Computed values

1. Co2MnGe (Imm2): r²SCAN magnetic moment 1.64 μ_B/atom; vs experiment: Co2MnGe (Fm-3m): saturation moment per atom 1.278 μB (saturation magnetisation)
2. La3Cu5 (Cmcm): r²SCAN (remark: the magnetic order is undecided) magnetic moment 0.03 μ_B/atom
3. MgTi4(PO4)6 (R-3): HSE magnetic moment 0.00 μ_B/atom
4. GdBi17As6Te17S (P1): r2SCAN+rVV10 (remark: the magnetic order is undecided) magnetic moment 0.17 μ_B/atom
5. spinel ZnCr2S4 (Fd-3m): r²SCAN magnetic moment 0.86 μ_B/atom; vs experiment: saturation moment per atom 0.8571 μB (single crystal, in a saturating field, 1.5 K, pulsed-field magnetisation)
6. VRh3 (Pm-3m): r²SCAN magnetic moment 0.00 μ_B/atom
7. Mg2Ni2Ta2O9 (P-3c1): r2SCAN+U magnetic moment 0.00 μ_B/atom
8. RbK6Li5Ba5Zn6GeF36 (Cm): r2SCAN0 magnetic moment 0.00 μ_B/atom
9. YRhGe2 (Cmcm): r²SCAN magnetic moment 0.00 μ_B/atom
10. LiSn3 (I-42d): HSE06+D3 magnetic moment 0.00 μ_B/atom
11. Th2CN (R-3m): HSE magnetic moment 0.00 μ_B/atom
12. Pb2CrO4 (P42/mbc): r²SCAN magnetic moment 0.29 μ_B/atom
13. Sc6Ta3C8Br (P-31m): r²SCAN magnetic moment 0.00 μ_B/atom
14. MgHfSe3 (P-31m): r²SCAN magnetic moment 0.00 μ_B/atom
15. PtIn (Pm-3m): r²SCAN magnetic moment 0.00 μ_B/atom
16. Ba3Ge2Se2 (Amm2): r2SCAN+rVV10 magnetic moment 0.00 μ_B/atom